With PBE+D3(BJ), we obtain for AgO4I (I-42m, #121) (remark: without LO-TO splitting) an ω_max(Γ) of 761 cm⁻¹. With DFT-PBEsol, we obtain for the hafnium zirconium niobium oxide HfZrNb2O8 (Pm, #6) (+1.5% strain along the [001] axis, no transverse cell relaxation) (remark: doubtful) an electronic DOS in a window of about ±0.4 eV centered on the Fermi energy of 0.426 states/eV per atom. With PET-OMAD-S (machine-learned potential), we obtain for the yttrium indium aluminum nitride Y2InAlN4 (P2/m, #10) an atomic volume of 12 Å^3/atom. Calculations on the potassium yttrium cobalt oxide KYCo2O6 (P4/mmm, #123) with MACE-MPA-0 (machine-learned potential) yield an elastic constant C44 of 79.03 GPa, a ν_VRH of 0.321, a speed of sound (longitudinal, polycrystalline) of 6.539 km s⁻¹, a shear sound speed (polycrystalline) of 3.361 km s⁻¹ and a θD from the mean sound velocity of 503.3 K. With DFT-PBE, we obtain for intermetallic TaWCo4 (F-43m, #216) a formation energy from the elements of -0.1 eV atom⁻¹. With PW91, we obtain for orthorhombic LaScO3 (Pnma) a structural energy difference relative to the I4/mcm form of -46.73 meV atom⁻¹. With DFT-PBEsol, we obtain for Nb2SnC MAX phase (P63/mmc) an elastic constant C33 of 279.6 GPa and an elastic constant C44 of 110.6 GPa. With DFT (LDA), we obtain for Ge2SbGaTe5 (P3m1, #156) ((0001) plane strained biaxially by -4.5%) a theoretical band gap Eg of 0.0 eV. Calculations on In3AsSb2 (Cm, #8) (Imm2 ordered phase) with DFT-PBE yield a length of lattice vector a of 7.944 angstrom, a lattice parameter b of 13.76 angstrom, a lattice parameter c of 4.582 angstrom, a density of 5.377 g/cc and a mean NN distance of 2.749 angstrom. With PET-OMAD-S+D3(BJ) (machine-learned potential), we obtain for the calcium zinc phosphide CaZn2P2 (P-3m1, #164) ((11-20) plane strained biaxially by -0.75%) a strain energy of 1.046 meV atom⁻¹ and a mean biaxial stress (tension positive) of -1.279 GPa. With PET-MAD-S 1.6 (machine-learned potential), we obtain for intermetallic Li2PdAl (F-43m, #216) (fixed Li2AgAl cell) a bulk modulus B of 45 GPa. In experiments on unstrained AlN (P63mc), the volume is 10.43 Å³/atom (diffraction). With DFT-PBE, we obtain for wurtzite AlN (+2.4% uniaxial deformation along [11-20]) an atomic volume of 11 Å^3/atom. With DFT-PBEsol, we obtain for Ni2GaSb (Pmn21) (+2.4% uniaxial strain along [001], other dimensions held) an electronic DOS in a window of about ±0.2 eV centered on the Fermi energy of 0.337 states/eV per atom, a strain energy of 3.365 meV atom⁻¹ and a uniaxial stress (+ tensile, − compressive) of 3.273 GPa. With DFT (LDA), we obtain for B3PAsSb (P3m1, #156) a softest optical mode frequency at q = 0 (negative if unstable) of 108.6 cm⁻¹. Calculations on the mercury zinc sulfide HgZnS2 (P63mc, #186) with DFT (LDA) yield a softest optical mode frequency at q = 0 (negative if unstable) of 24.09 cm⁻¹. Calculations on the rubidium nickel lead fluoride Rb2Ni3PbF12 (R-3m, #166) with PBE+U yield a length of lattice vector a of 7.405 angstrom and a lattice parameter c of 19.15 angstrom. Calculations on the hafnium zirconium sulfide Hf2ZrS6 (C2/m, #12) ((001) plane strained biaxially by +1%) with PET-OMAD-S+D3(BJ) (machine-learned potential) yield an atomic volume of 21 Å^3/atom. Calculations on the lead zirconium titanium oxide Pb3ZrTi2O9 (Pm, #6) with DFT (LDA) (remark: doubtful: it includes the strain energy of another functional's geometry) yield a formation energy from the elements of -2.6 eV atom⁻¹. With DFT (LDA), we obtain for the yttrium gallium nitride YGaN2 (Pmc21, #26) (remark: doubtful: it includes the strain energy of another functional's geometry) a formation energy from the elements of -1.4 eV atom⁻¹. Calculations on TaSTe (F-43m) with DFT-PBE (remark: doubtful) yield an electronic DOS in a window of about ±0.4 eV centered on the Fermi energy of 0.633 states/eV per atom. Calculations on the cadmium mercury selenide Cd4HgSe5 (P3m1, #156) with DFT-PBEsol yield a theoretical band gap Eg of 0.0 eV. Calculations on Ti2SeS (P-6m2, #187) with DFT-PBE yield a formation energy from the elements of -1.3 eV atom⁻¹. Calculations on CdZn2S3 (P3m1) (+1.2% biaxial strain in the (0001) plane) with DFT-PBE yield an εs of 10. With PBE+D3(BJ), we obtain for Bi2Sb2Se3Te3 (Cm, #8) ((001) plane strained biaxially by -1.5%) a length of lattice vector a of 19.41 angstrom, a lattice parameter b of 4.135 angstrom, a lattice parameter c of 7.367 angstrom, a density of 7.246 g/cc, a mean NN distance of 2.911 angstrom and a shortest Bi nearest-neighbour distance of 2.911 angstrom. In experiments on Al3NO3 (cubic, Fd-3m), the density is 3.78 g/cm³ (calculated from lattice parameter). With DFT-PBEsol, we obtain for Al3NO3 (R-3m, #166) a length of lattice vector a of 5.635 angstrom, a lattice parameter c of 14.01 angstrom, a density of 3.696 g/cc and a mean NN distance of 1.856 angstrom. With DFT-r2SCAN, we obtain for the sodium magnesium antimonide NaMgSb (P4/nmm, #129) (fixed NaMgBi cell) a Voigt–Reuss–Hill shear modulus of 15.50 GPa, a Young's modulus E in the Hill approximation of 38.10 GPa, an elastic constant C11 of 59.65 GPa, an elastic constant C12 of 1.53 GPa and an elastic constant C13 of 11.20 GPa. In the lab, unstrained PbSnF4 (fluorite, Fm-3m) shows a band gap of 3.5 eV (quenched to room temperature). Calculations on the lead tin fluoride PbSnF4 (C2221, #20) ((010) plane strained biaxially by -2%) with DFT-r2SCAN yield a theoretical band gap Eg of 3.5 eV. Calculations on Co2Ti2SiGe (P-6m2, #187) with PET-OMat-S (machine-learned potential) yield a softest optical mode frequency at q = 0 (negative if unstable) of -62.90 cm⁻¹. Calculations on YScAlN3 (C2/m) with PET-MAD-S 1.6 (machine-learned potential) yield a formation energy from the elements of -1.7 eV atom⁻¹. Calculations on Ge9Si (I-4m2, #119) with PET-OMAD-S (machine-learned potential) yield an atomic volume of 22 Å^3/atom. With DFT-PBE, we obtain for the tungsten molybdenum silicide W2MoSi6 (C2/m, #12) (-1.2% uniaxial deformation along [001]) an atomic volume of 14 Å^3/atom. With mBJ, we obtain for the copper chromium oxide CuCrO2 (C2/m, #12) ((001) plane strained biaxially by -1%) (remark: doubtful) an effective mass of electrons of 1.77 mₑ.